DFT results

According to r2SCAN, Ti2S [P63/mmc] (remark: without LO-TO splitting) has a highest phonon wavenumber at q = 0 (without LO–TO splitting) of 359 1/cm.
According to PBEsol, BaCaGa [P4/nmm, tetragonal] (remark: without LO-TO splitting) has a highest phonon wavenumber at q = 0 (without LO–TO splitting) of 179 1/cm.
At the SevenNet-l3i5 (machine-learned potential) level, Cu$_{3}$AsTe$_{2}$Se$_{2}$ [C2, monoclinic] (+1% [001] uniaxial strain) (remark: without LO-TO splitting) shows a highest phonon wavenumber at q = 0 (without LO–TO splitting) of 196 1/cm.
According to r2SCAN, YSAt [P21/m] (remark: without LO-TO splitting) has a highest phonon wavenumber at q = 0 (without LO–TO splitting) of 278 1/cm.
At the r2SCAN level, Al$_{6}$Si$_{5}$ [R$\bar{3}$c, rhombohedral] ((0001) in-plane biaxial strain of -2.4%, no out-of-plane cell relaxation) (remark: without LO-TO splitting) shows a highest phonon wavenumber at q = 0 (without LO–TO splitting) of 460 1/cm.
According to HSE06, Cs$_{3}$CuF$_{6}$ [P$\bar{1}$, triclinic] (external pressure of 2 GPa) (remark: without LO-TO splitting) has a highest phonon wavenumber at q = 0 (without LO–TO splitting) of 513 1/cm.
At the PBEsol level, IrSb [P6$_{3}$/mmc, hexagonal] (+3.6% strain along [1$\bar{1}$00], no Poisson relaxation) (remark: without LO-TO splitting) shows a highest phonon wavenumber at q = 0 (without LO–TO splitting) of 173 1/cm.
At the HSE06 level, Zr$_{2}$Al [P$\bar{6}$2m, hexagonal] (remark: without LO-TO splitting) shows a highest phonon wavenumber at q = 0 (without LO–TO splitting) of 346 1/cm.
At the PBEsol level, Nb3MoRu2 [Cmmm] (-1.5% biaxial strain in the (001) plane) (remark: without LO-TO splitting) shows a highest phonon wavenumber at q = 0 (without LO–TO splitting) of 267 1/cm.
According to r2SCAN, monoclinic wolframite-type cupric tungstate (under biaxial strain of +3% in the (010) plane) (remark: not the ground state; without LO-TO splitting) has a highest phonon wavenumber at q = 0 (without LO–TO splitting) of 914 1/cm. In experiments on unstrained CuWO4 (P-1), the highest zone-centre phonon is 906 cm⁻¹ (single crystal, Raman scattering).
According to PBEsol, Hg$_{3}$SSe$_{2}$ [I$\bar{4}$m2, tetragonal] (remark: without LO-TO splitting) has a highest phonon wavenumber at q = 0 (without LO–TO splitting) of 229 1/cm.
At the LDA level, VNiSb [F-43m] (at 2.5 GPa) (remark: without LO-TO splitting) shows a highest phonon wavenumber at q = 0 (without LO–TO splitting) of 247 1/cm.
At the r2SCAN level, dicadmium stannate [Pbam, orthorhombic] (remark: without LO-TO splitting) shows a highest phonon wavenumber at q = 0 (without LO–TO splitting) of 611 1/cm.
At the PET-OMat-S (machine-learned potential) level, MgZn$_{6}$Se$_{7}$ [R3m, rhombohedral] (remark: without LO-TO splitting) shows a highest phonon wavenumber at q = 0 (without LO–TO splitting) of 314 1/cm.
According to HSE06, La$_{3}$GaC [Pm$\bar{3}$m, cubic] (cell parameters taken from Gd$_{3}$GaC) (remark: without LO-TO splitting) has a highest phonon wavenumber at q = 0 (without LO–TO splitting) of 168 1/cm.
According to r2SCAN+D3(BJ), aluminium monoselenide [R3m, rhombohedral] (remark: without LO-TO splitting) has a highest phonon wavenumber at q = 0 (without LO–TO splitting) of 465 1/cm.
According to PET-MAD-S 1.6 (machine-learned potential), TiRuAl$_{2}$ [F$\bar{4}$3m, cubic] (remark: without LO-TO splitting) has a highest phonon wavenumber at q = 0 (without LO–TO splitting) of 368 1/cm.
At the PBEsol level, LaYGa2Si2 [P-3m1] (remark: without LO-TO splitting) shows a highest phonon wavenumber at q = 0 (without LO–TO splitting) of 368 1/cm.
At the rVV10 level, CuF3 [C2/m] (remark: without LO-TO splitting) shows a highest phonon wavenumber at q = 0 (without LO–TO splitting) of 472 1/cm.
According to PBEsol, Ba$_{4}$RhAsBrCl [P2/m, monoclinic] (+2% strain along [010], no Poisson relaxation) (remark: without LO-TO splitting) has a highest phonon wavenumber at q = 0 (without LO–TO splitting) of 149 1/cm.
According to PBEsol, LiAgGa$_{2}$S$_{4}$ [I$\bar{4}$, tetragonal] (remark: without LO-TO splitting) has a highest phonon wavenumber at q = 0 (without LO–TO splitting) of 369 1/cm.
At the PBEsol level, ordered Ba$_{0.25}$Ca$_{0.75}$Pb$_{2}$ [R32, rhombohedral] (remark: without LO-TO splitting) shows a highest phonon wavenumber at q = 0 (without LO–TO splitting) of 148 1/cm.
At the PBEsol level, Li$_{2}$CdSiSe$_{4}$ [I$\bar{4}$, tetragonal] (-2.4% strain along [100], no Poisson relaxation) (remark: without LO-TO splitting) shows a highest phonon wavenumber at q = 0 (without LO–TO splitting) of 414 1/cm.
At the PET-OMAD-S (machine-learned potential) level, Cu$_{3}$NbSe$_{2}$Te$_{2}$ [Cmm2, orthorhombic] (remark: without LO-TO splitting) shows a highest phonon wavenumber at q = 0 (without LO–TO splitting) of 299 1/cm.